Simulation summary

| Compound | Symmetry | System | expt. | Method | Remark | Result |
|---|---|---|---|---|---|---|
| Ge2ZrTiO6 | P4mm, No. 99 | - | - | DFT-PBEsol | - | formation enthalpy -2.3 eV/atom |
| Zr3SiO8 | P-43m | +1.2% uniaxial strain along [110] | - | DFT-PBEsol | - | average electron effective mass 2.71 mₑ |
| Ba4Sn3PbO12 | Im-3m | - | - | SevenNet-0 (machine-learned potential) | without LO-TO splitting | top zone-centre optical mode 708 cm⁻¹ |
| hafnium titanium nitride (HfTi3N4) | R-3m, No. 166 | - | - | DFT-PBEsol | - | volume per atom 10 A^3/atom |
| GeSnTe4 | - | sheet | - | PBE+D3(BJ) | without LO-TO splitting | top zone-centre optical mode 176 cm⁻¹ |
| cubic Cs2AgBiCl6 | - | under biaxial strain of -1.2% in the (111) plane | - | DFT (r2SCAN) | - | calculated minimum direct band gap 3.156 eV |
| GeCu2O4 | I-42m, No. 121 | - | - | DFT-PBE | - | lattice parameter a 5.273 Å; unit-cell parameter c 6.151 Å; density 5.120 g/cm³; mean nearest-neighbour distance 1.843 Å |
| scandium indium gallium oxide (ScIn2GaO6) | R3, No. 146 | [1-100] axis strained uniaxially by -1% | - | DFT-PBEsol | - | calculated bandgap energy 2.4 eV |
| TlNa2AgO2 | I4mm | - | - | DFT-PBEsol | - | min. optical phonon freq. at Γ (imag. as negative) 39.98 cm⁻¹ |
| sodium tantalum niobium oxide (Na3TaNb2O9) | P-3m1, No. 164 | (0001) in-plane biaxial strain of +3%, no out-of-plane cell relaxation | - | DFT-PBE | doubtful | strain energy E_s 27.22 meV atom⁻¹ |
| Al2TeSe | R3m, No. 160 | - | - | r2SCAN+rVV10 | - | average electron effective mass 0.37 mₑ |
| rutile-type RuO2 | - | pressure: 3 GPa | RuO2 (P42/mnm) at ambient pressure: volume = 10.46 Å³/atom (diffraction) | WC | - | volume per atom 10 A^3/atom |
| SrNbO2S | P4/mmm, No. 123 | - | - | DFT (LDA) | - | bulk elastic modulus 149 GPa |
| Ge4SnSiN8 | R3m, No. 160 | - | - | revPBE | - | average electron effective mass 0.20 mₑ |
| NiAs-type AlAs | P6_3/mmc, No. 194 | - | AlAs (F-43m): band gap = 2.16 eV | hybrid DFT (HSE06) | - | calculated bandgap energy 0.0 eV |
| barium strontium zirconium oxide (BaSrZr2O6) | Fm-3m, No. 225 | - | - | PBE0@PBE | - | calculated bandgap energy 5.8 eV |